Computed values

compound	symmetry	case	functional	volume [Å³/atom]	experimental value
ZrNbCN	P4/mmm, #123	-	PET-OMat-S (machine-learned potential)	11.9	-
alpha-NbPd3	-	-	DFT-PBEsol	14.9	volume = 15.01 Å³/atom (diffraction)
Sn4Ge3	C2/m, #12	-	DFT-PBE	25.5	-
Al7P2As5	R3m, #160	biaxial ε_∥ = +0.5%, (0001) plane	PET-MAD-S 1.6 (machine-learned potential)	22.4	-